Calculations on SnSi₂Ge₃ (space group No. 9) ((001) plane strained biaxially by +1.5%, remaining dimensions unchanged) with HSE06@PBE yield a calculated band gap of 0.76 eV.
With HSE06, we obtain for an isolated sheet of WMoS₄ (uniaxial strain of +3% in the sheet plane, transverse to the shortest primitive vector) an electron affinity of 4.06 eV.
With LDA, we obtain for HfSi₃C₂Ge₂ (space group No. 156) an energy of formation of 0.08 eV/atom.
Calculations on CoNiSi₂ (space group No. 123) ((100) plane strained biaxially by -3.6%, remaining dimensions unchanged) with GFN1-xTB (tight binding) yield an energy relative to the unstrained cell of 28.49 meV/atom and a mean in-plane stress, positive in tension of -12.44 GPa.
Calculations on ScFe₆Ga₆ (space group No. 71) with LDA yield a volume of 12.8 Å³/atom. In the lab, it shows a volume of 13.99 Å³/atom (diffraction).
Calculations on In6N2As3Sb (space group P3m1) with LDA yield an energy of formation of 0.06 eV/atom.
With MACE-MPA-0 (machine-learned potential), we obtain for Hg₄TeSSe₂ (space group No. 6) an energy of formation of -0.17 eV/atom.
Calculations on Pt₆STe₅ (space group No. 8) with PBEsol yield a density of states within about 0.4 eV of the Fermi level of 0.466 states/eV per atom.
Calculations on Ca₃Al (space group No. 225) with PBEsol yield an elastic constant C44 of 27.14 GPa, a Poisson's ratio (Hill average) of 0.262, a longitudinal speed of sound in a polycrystal of 4.927 km/s, a transverse speed of sound in a polycrystal of 2.800 km/s and an elastic Debye temperature of 298.1 K.
Calculations on Ce2SbBi (space group R-3m) with PBEsol yield an energy of formation of -0.85 eV/atom.
With PBEsol, we obtain for ScPb2PS6 (space group Fm-3m) a lattice constant a of 9.357 Å, a density of 5.535 g/cm³, a mean distance to the nearest neighbour of 2.462 Å, a shortest distance from Sc to its first shell of neighbours of 2.458 Å and a longest distance from Sc to its first shell of neighbours of 2.458 Å.
Calculations on an isolated sheet of HfSnSe₂Te₂ with PBE yield a lattice constant a of 3.870 Å, a lattice constant b of 7.019 Å, a mean distance to the nearest neighbour of 2.759 Å and a height between the outermost atoms of 3.425 Å.
With PW91, we obtain for HfTiSi₄ (space group No. 38) (+1.5% equibiaxial strain in (001)) a density of states within about 0.2 eV of the Fermi level of 0.261 states/eV per atom, an energy relative to the unstrained cell of 6.314 meV/atom and a mean in-plane stress, positive in tension of 4.229 GPa.
With PBE, we obtain for NbCo6Ge3Si3 (space group P6mm) (remark: doubtful: it includes the strain energy of another functional's geometry) an energy of formation of -0.35 eV/atom.
Calculations on lanthanum yttrium sulfide (space group No. 156) (uniaxial strain ∥ [0001]: +3.6%) with PBE yield a static permittivity of 21.9.
Calculations on Ga₂AsBi (space group No. 115) ((110) plane strained biaxially by -2.25%, remaining dimensions unchanged) with PBE (remark: without LO-TO splitting) yield a top optical phonon of 226 cm-1.